Benchmark for TlPb2Cl5 (P21/c)

Volume
- calculated, r2SCAN+rVV10: 27.12 Å³/atom
- lab: 27.68 Å³/atom (diffraction)